Calculated properties

Li3V6O13 (C2/m) by DFT (r2SCAN) => largest on-site spin moment 1.480 μB
K4FeO3 (C2/m) by DFT (r2SCAN) => largest on-site spin moment 3.540 μB
Pb2Ni3F10 (C2/m) by DFT (r2SCAN) => largest on-site spin moment 1.760 μB
RbV3TaO9 (Pmn2_1) by PBE+U => largest on-site spin moment 1.080 μB
K6TiMnO7 (Pc) by DFT (r2SCAN) => largest on-site spin moment 2.690 μB
KCr4Ni3O12 (Im-3) by DFT (r2SCAN) => largest on-site spin moment 2.490 μB
spinel Sc2MnS4 by AM05+U => largest on-site spin moment 4.520 μB; vs lab value: ordered moment 5.27 μB (cubic spinel, single crystal, for Mn, 1.38 K, single-crystal neutron diffraction refinement)
Y2MnFeO6 (P-6m2), at 16 GPa by hybrid DFT (HSE06) (remark: not the ground state) => largest on-site spin moment 3.774 μB